First-principles data

DFT (PBE) predicts that LiLa2RuO6 (P2_1/c) (biaxially strained by -0.75% in the (010) plane) has a net magnetic moment of 0.30 μB/atom.

DFT (PBE) gives Fe6Co6PtNi (P4mm) ([100] axis strained by +3%, remaining dimensions unchanged) a net magnetic moment of 2.02 μB/atom.

DFT (PBE) predicts that SrMnCO2 (Pmmm) (+2% uniaxial strain along [100], other dimensions held) has a net magnetic moment of 0.00 μB/atom.

DFT-LDA gives TiTaCo6 (P4/mmm) a net magnetic moment of 0.00 μB/atom.

DFT (PBE) predicts that NbTi3O8 (C2/m) (-2.4% biaxial strain in the (001) plane) has a net magnetic moment of 0.00 μB/atom.

DFT-LDA predicts that Ti2VS4Se2 (P3m1) (-3% biaxial strain in the (0001) plane, other dimensions held) has a net magnetic moment of 0.00 μB/atom.

DFT (PBE) gives Mg4FeIn (Cmcm) a net magnetic moment of 0.00 μB/atom.

DFT (PBE) predicts that Ba2FeTaO6 (P4/mmm) has a net magnetic moment of 0.40 μB/atom.

Experiment gives MnNi3 (Pm-3m) a saturation moment per atom of 1.015 μB (ordered, annealed 3 weeks at 470 C, extrapolated to infinite field and 0 K, specific magnetization). RPBE predicts that MnNi3 (Pm-3m) has a net magnetic moment of 1.12 μB/atom.

DFT (PBE) gives IrCo (R-3m) (biaxially strained by +1% in the (0001) plane) a net magnetic moment of 0.00 μB/atom.

DFT (PBE) gives KVH3 (Pm-3m) a net magnetic moment of 0.00 μB/atom.

DFT-LDA predicts that Cr2Se3 (R-3) ([0001] axis strained uniaxially by +0.75%) has a net magnetic moment of 0.00 μB/atom.

r2SCAN meta-GGA predicts that RbMnTe2 (I-4m2) has a net magnetic moment of 1.00 μB/atom.

r2SCAN meta-GGA gives Mn2GaAlGe2 (P4mm) a net magnetic moment of 0.77 μB/atom.

DFT (PBE) predicts that CeTi2Ga2Sb (P4mm) (at 0.5 gigapascals) has a net magnetic moment of 0.15 μB/atom.

DFT (PBE) predicts that Be4CrAl (P-3m1) has a net magnetic moment of 0.04 μB/atom.

DFT (PBEsol) predicts that Pb3SnRu2O9 (P4/mmm) has a net magnetic moment of 0.24 μB/atom.

HSE06 hybrid DFT predicts that VMoSe3S (P3m1) (at 1 gigapascals) has a net magnetic moment of 0.17 μB/atom.

DFT (PBEsol) gives LiNiO2 (C2/m) (+1.5% biaxial strain in the (100) plane) a net magnetic moment of 0.25 μB/atom.

DFT (PBEsol) gives MnHg2S3 (I-4m2) (biaxially strained by +0.5% in the (100) plane) a net magnetic moment of 0.00 μB/atom.

PBE+U gives Sr3MnNiO6 (C2/c) a net magnetic moment of 0.46 μB/atom.

When unstrained Pd3Fe (Pm-3m) is measured, the saturation moment per atom is 1.147 μB (experimental moment per unit cell). DFT (PBEsol) predicts that L12 Pd3Fe (Pm-3m) (-1.2% biaxial strain in the (001) plane) has a net magnetic moment of 1.07 μB/atom.

In experiments on MnSi (phase not stated), the saturation moment per atom is 0.2 μB (spontaneous moment from magnetization). SCAN gives MnSi (P6_3/mmc) a net magnetic moment of 1.47 μB/atom.

DFT-LDA gives Fe2CoNi (Pmmm) (biaxially strained by +2% in the (001) plane) a net magnetic moment of 1.27 μB/atom.